{"formula": "triclinic B2IrMnP2", "sg": "P1", "case": "under 4 GPa", "xc": "DFT (PBEsol)", "calculated band gap [eV]": 0.00}
{"formula": "hexagonal B2Co3Lu", "sg": "P6/mmm", "case": "constrained to the ScCo3B2 lattice", "xc": "DFT-LDA", "density of states within about 0.2 eV of the Fermi level [states/eV per atom]": 0.536, "largest spin moment on one atom [μB]": 0.000}
{"formula": "Tl-2201 (Ba2CuO6Tl2)", "sg": "I4/mmm", "case": "uniaxial [001] strain of -1.5%", "xc": "DFT (PBEsol)", "remark": "doubtful", "mean transverse strain [%]": 0.542}
{"formula": "tetragonal MnNi6Pd", "sg": "P4/mmm", "xc": "DFT (PBE)", "formation energy [eV/atom]": -0.03}
{"formula": "sphalerite SeZn", "case": "uniaxial [110] strain of -2.4%", "xc": "HSE06@PBE", "calculated smallest direct gap [eV]": 2.285, "measured": "SeZn (F-43m): band gap = 2.7 eV (p-type)"}
{"formula": "WMoN2", "sg": "P63/mmc", "xc": "PET-OMat-S (machine-learned potential)", "elastic constant C44 [GPa]": 208.1}
{"formula": "monoclinic HfSi4Ti2Zr", "sg": "Pm", "case": "biaxial ε_∥ = +3%, (010) plane", "xc": "vdW-DF", "density of states within about 0.2 eV of the Fermi level [states/eV per atom]": 0.361, "energy relative to the unstrained cell [meV/atom]": 21.53, "mean in-plane stress, positive in tension [GPa]": 6.274}
{"formula": "rhombohedral CuInO2", "sg": "R3m", "case": "uniaxial [11-20] strain of -1.5%", "xc": "DFT (PBE)", "mean transverse strain [%]": 0.656}
{"formula": "trigonal AsIn3NP", "sg": "P3m1", "xc": "DFT (PBE)", "remark": "doubtful: it includes the strain energy of another functional's geometry", "formation energy [eV/atom]": 0.05}
{"formula": "monoclinic CO4Si", "sg": "P2", "case": "+4.5% equibiaxial strain in (001), other strain components zero", "xc": "SevenNet-0 (machine-learned potential)", "energy relative to the unstrained cell [meV/atom]": 24.66, "mean in-plane stress, positive in tension [GPa]": 8.274}
{"formula": "orthorhombic Ge3Si5", "sg": "Amm2", "case": "uniaxial [010] strain of -1.6%", "xc": "Tersoff (force field)", "remark": "without LO-TO splitting", "highest zone-center phonon [cm-1]": 509}
{"formula": "TiVSe2Te2", "case": "sheet", "xc": "HSE06 hybrid DFT", "magnetic moment [μB/atom]": 0.26}
{"formula": "ScInAlN3", "sg": "C2/m", "xc": "DFT (PBE)", "density [g/cm³]": 5.713, "mean distance to the nearest neighbour [Å]": 2.139, "lattice constant a [Å]": 5.502, "lattice constant b [Å]": 9.485, "lattice constant c [Å]": 5.461, "β of the conventional cell [°]": 111.0}
{"formula": "PNbS4", "sg": "I-4", "case": "+2% biaxial strain in the (001) plane", "xc": "r2SCAN meta-GGA", "remark": "doubtful: the gap is so narrow that the bands may be crossed or inverted", "calculated smallest direct gap [eV]": 0.240}
{"formula": "zinc blende InP", "xc": "HSE06 hybrid DFT", "calculated smallest direct gap [eV]": 1.036, "measured": "band gap = 1.42 eV (zincblende, direct)"}
{"formula": "trigonal S2Se2VW", "sg": "P3m1", "xc": "r2SCAN meta-GGA", "density of states within about 0.4 eV of the Fermi level [states/eV per atom]": 0.210, "spin polarisation near the Fermi level [%]": -31.17, "largest spin moment on one atom [μB]": 0.980}
{"formula": "trigonal As2CaCd2", "sg": "P-3m1", "case": "biaxial ε_∥ = -1.5%, (0001) plane", "xc": "WC", "energy relative to the unstrained cell [meV/atom]": 4.358, "mean in-plane stress, positive in tension [GPa]": -1.994}
{"formula": "orthorhombic CoIrMoNi", "sg": "Pmmm", "xc": "DFT (PBEsol)", "lattice constant a [Å]": 3.631, "lattice constant b [Å]": 3.635, "lattice constant c [Å]": 3.751, "density [g/cm³]": 13.61, "mean distance to the nearest neighbour [Å]": 2.569, "shortest distance from Ir to its first shell of neighbours [Å]": 2.569}
{"formula": "ScInAl4N6", "sg": "Cm", "case": "+3% biaxial strain in the (001) plane", "xc": "DFT (PBE)", "lattice constant a [Å]": 5.831, "lattice constant b [Å]": 10.14, "lattice constant c [Å]": 5.022, "density [g/cm³]": 3.933, "mean distance to the nearest neighbour [Å]": 1.965, "shortest distance from N to its first shell of neighbours [Å]": 1.912}
{"formula": "zinc blende BiGa", "sg": "F-43m", "xc": "MACE-MPA-0 (machine-learned potential)", "volume [Å³/atom]": 32.5}
{"formula": "In5AlN6", "sg": "Cm", "case": "+0.75% uniaxial strain along [100]", "xc": "DFT (PBEsol)", "volume [Å³/atom]": 14.6}
{"formula": "SiPS3", "case": "sheet", "xc": "HSE06@PBE", "calculated smallest direct gap [eV]": 2.428}
{"formula": "bcc Ta", "case": "under 6 GPa", "xc": "spline MEAM (force field)", "volume [Å³/atom]": 17.8, "measured": "Ta (Im-3m) at ambient pressure: volume = 18.01 Å³/atom (diffraction)"}
{"formula": "rhombohedral GeSi3", "sg": "R3m", "xc": "GFN1-xTB (tight binding)", "remark": "without LO-TO splitting", "highest zone-center phonon [cm-1]": 442, "measured": "Si0.75Ge0.25 (diamond-type random alloy, Fd-3m): highest zone-centre phonon = 502 cm⁻¹ (film, 300 K, Raman scattering)"}
{"formula": "trigonal GeO8Si3", "sg": "P321", "case": "biaxial ε_∥ = -1%, (0001) plane", "xc": "rigid-ion Morse (force field)", "energy relative to the unstrained cell [meV/atom]": 1.258, "mean in-plane stress, positive in tension [GPa]": -1.261}
{"formula": "orthorhombic Al12MoNbTi2", "sg": "Pmmm", "xc": "DFT (PBE)", "remark": "doubtful: it includes the strain energy of another functional's geometry", "formation energy [eV/atom]": -0.39}
{"formula": "tetragonal K2MoO6Ti", "sg": "P4/mmm", "case": "under 5 GPa", "xc": "r2SCAN meta-GGA", "lattice constant a [Å]": 3.876, "lattice constant c [Å]": 7.824, "density [g/cm³]": 4.493, "mean distance to the nearest neighbour [Å]": 2.067, "shortest distance from O to its first shell of neighbours [Å]": 1.861, "longest distance from O to its first shell of neighbours [Å]": 2.051}
{"formula": "HfZrB2", "sg": "P4/mmm", "xc": "DFT (PBE)", "lowest optical phonon at the zone centre (negative if imaginary) [cm⁻¹]": 137.8}
{"formula": "hexagonal Cu2GaInO4", "sg": "P-6m2", "case": "uniaxial [0001] strain of -0.75%", "xc": "DFT (PBE)", "energy relative to the unstrained cell [meV/atom]": 0.667, "uniaxial stress, positive in tension [GPa]": -2.217}
{"formula": "rhombohedral O3SnZr", "sg": "R3m", "xc": "HSE06@PBE", "calculated band gap [eV]": 3.70}
{"formula": "monoclinic Al3N6Sc2Y", "sg": "C2", "xc": "PET-OMat-S (machine-learned potential)", "lowest optical phonon at the zone centre (negative if imaginary) [cm⁻¹]": -51.69}
{"formula": "MoC", "sg": "P3m1", "xc": "PET-MAD-S 1.6 (machine-learned potential)", "volume [Å³/atom]": 11.9}